Simulation summary

C2N5Ti5V2 (R3m); PET-OMAD-S (machine-learned potential); volume 9.2 Å³/atom
ordered Ta0.5Nb0.5Al3 (P4/mmm); MACE-MPA-0 (machine-learned potential); volume 15.4 Å³/atom
CaTiS3 (P4mm); DFT-PBEsol; volume 22.3 Å³/atom
InGaAl2Se6 (R3), +2.4% biaxial strain in the (0001) plane; DFT-PBEsol; volume 22.5 Å³/atom
FeCo2Ni4Cu (Pmm2); DFT-PBEsol; volume 10.6 Å³/atom
pyrochlore La2Ti2O7 (Fd-3m), +1% biaxial strain in the (110) plane; DFT-r2SCAN; volume 13.1 Å³/atom [observed: unstrained La2Ti2O7 (P21): volume = 12.65 Å³/atom (diffraction)]
HfN2Nb (C2/m); PET-MAD-S 1.6 (machine-learned potential); volume 11.3 Å³/atom
cinnabar HgTe; DFT-PBEsol; volume 29.9 Å³/atom [observed: HgTe (F-43m): volume = 34.01 Å³/atom (diffraction)]